crystal & symmetry & system & experiment & method & remark & result \\
\hline
triclinic ordered Ge$_{0.125}$Si$_{0.875}$ & P1 & - & - & DFT-r2SCAN & - & volume per atom 20.4 Å3/atom \\
Rb3(CO3)F & R-3c & - & - & r2SCAN+rVV10 & - & magnetic moment per atom 0.00 Bohr magnetons per atom \\
monoclinic SrBiO$_3$ & - & - & volume = 15.38 Å³/atom (diffraction) & DFT-r2SCAN & - & volume per atom 15.5 Å3/atom \\
hexagonal SrCuP (strontium copper phosphide) & P6$_3$/mmc & - & - & DFT-r2SCAN & - & magnetic moment per atom 0.00 Bohr magnetons per atom \\
monoclinic P$_2$S$_3$ & C2/m & - & - & GW (G0W0@r2SCAN) & - & calculated bandgap energy 0.70 eV \\
orthorhombic HfTiZnN (hafnium titanium zinc nitride) & Cmcm & - & - & DFT-r2SCAN & - & volume per atom 14.0 Å3/atom \\
C40 VSi2 & P6422 & - & - & PBEsol+DMFT at 600 K with a fixed double counting & - & DMFT magnetic-ion character of the band-edge states (lesser of the two edge values, 0 if there is no gap or a broad band defines it) 0.00 % \\
orthorhombic Fe-Ga-Al compound FeGaAl & Pmmm & - & - & DFT-r2SCAN & not an altermagnet & current spin polarization along the optimal direction 0.00 %; largest altermagnetic band splitting 0.00 eV; avg. altermagnetic splitting ΔE$_{avg}$ 0.000 eV \\
orthorhombic V$_4$O$_9$ (vanadium oxide) & Pnma & - & - & r2SCAN+U & - & bulk modulus B 117 GPa \\
orthorhombic Mn-Co compound MnCo$_5$ & Cmmm & - & - & DFT-r2SCAN & - & volume per atom 11.4 Å3/atom \\
monoclinic Tb$_5$ThAs$_6$ (terbium thorium arsenide) & C2/m & - & - & r2SCAN+rVV10 & 4f levels left out & calculated bandgap energy 0.00 eV \\
tetragonal Fe$_9$ZnGe$_2$ (iron zinc germanide) & I4/mmm & - & - & DFT-r2SCAN & - & volume per atom 12.1 Å3/atom \\
W7Mo & R-3m & - & - & DFT-r2SCAN & - & formation energy per atom 0.00 eV/atom \\
AsTe & Fm-3m & - & - & a learned potential, Reuss's bound at 300 K, on a structure that the potential relaxed and DFT didn't & - & K$_R$ (300 K, MLIP) 65.8 GPa \\
Zr$_2$CS MAX phase & - & - & band gap = 0 eV (211 MAX phase, hexagonal, metallic, no gap) & DFT-r2SCAN & - & calculated bandgap energy 0.00 eV \\
Bi2CoFeO6 & R3 & - & - & DFT-HSE06 & - & volume per atom 11.7 Å3/atom \\
monoclinic HfV$_3$O$_9$ (hafnium vanadium oxide) & Cc & - & - & PBEsol+DMFT at 600 K & - & DMFT magnetic-ion character of the band-edge states (lesser of the two edge values, 0 if there is no gap or a broad band defines it) 37 % \\
monoclinic CdCrO(AsO$_4$) & C2/c & - & - & the RPA on the spins' coupling (on r2SCAN+U's orbitals) & - & E$_{AFM}$ − E$_{FM}$ (RPA) -28 meV per magnetic atom; exchange coupling J through a single anion (RPA) -13.8 meV \\
defect chalcopyrite CdGa$_2$S$_4$ & - & - & - & G0W0@r2SCAN (with r2SCAN's spin-orbit coupling added) & - & smallest direct bandgap in single-shot GW (G₀W₀) with spin–orbit effects 3.69 eV; calculated G0W0+SOC direct–fundamental gap difference 0.00 eV \\
cubic K$_2$TeBr$_6$ & Fm$\bar{3}$m & - & - & diffusion Monte Carlo on cohesion (with LDA's fixed nodes) & - & atomisation energy per atom calculated with diffusion QMC 2.49 eV/atom \\
cubic LaCu$_3$Ni$_4$O$_{12}$ (lanthanum copper nickel oxide) & Im$\bar{3}$ & (321) face & - & DFT-r2SCAN & - & E$_{surf}$ 1.47 J/m^2 \\
tetragonal Al$_2$PN & I$\bar{4}$2d & - & - & DFT-r2SCAN & - & formation energy per atom -0.99 eV/atom \\
double perovskite La$_2$MgTiO$_6$ & - & (11$\bar{3}$) face & - & DFT-r2SCAN & perhaps lowered by a distortion & E$_{surf}$ 1.21 J/m^2 \\
orthorhombic Bi$_2$O$_2$S & Pnnm & - & - & r2SCAN+rVV10 & - & crystallographic density D$_x$ 9.09 g/cm³; ΔE vs. competing phases -45 meV per atom; cohesive energy of the solid 3.89 eV/atom \\
trigonal Y$_2$ScN$_3$ (yttrium scandium nitride) & P$\bar{3}$m1 & (10$\bar{1}$2) face & - & DFT-r2SCAN & - & ionization energy 3.36 eV \\
tetragonal Co-Pb compound CoPb$_2$ & I4/mcm & - & - & DFT-r2SCAN & - & crystallographic density D$_x$ 11.76 g/cm³; ΔE vs. competing phases 318 meV per atom; cohesive energy of the solid 3.14 eV/atom; DOS at the Fermi level 0.54 per eV per atom \\
triclinic CeHf$_3$O$_8$ (cerium hafnium oxide) & P$\bar{1}$ & - & - & the RPA on formation and cohesion (on r2SCAN's orbitals) & - & ACFDT-RPA formation energy -3.68 eV/atom \\
tetragonal EuIr$_2$Si$_2$ (europium iridium silicide) & I4/mmm & (001) face & - & DFT-r2SCAN & - & E$_{surf}$ 1.41 J/m^2 \\
orthorhombic CaAl$_2$Se$_2$S$_2$ & Cccm & - & - & DFT-HSE06 & - & calculated minimum direct band gap 4.44 eV \\
tetragonal Mn-Co-Ga compound MnCo$_5$Ga$_2$ & P4/mmm & - & - & DFT-r2SCAN & - & μ0H_a (r2SCAN, self-consistent) -0.8 T; magnetic hardness parameter κ (self-consistent r2SCAN) 0.00; (BH)max upper limit (r2SCAN, self-consistent) 0 kJ/m³; magnetization μ_0M (r2SCAN) 1.29 T \\
alpha-Sr3(PO4)2 & R-3m & - & - & DFT-HSE06 & - & calculated bandgap energy 7.44 eV \\
orthorhombic HfTe$_5$ (hafnium telluride) & Cmcm & (010) face & - & r2SCAN+rVV10 & - & E$_{surf}$ 0.14 J/m^2 \\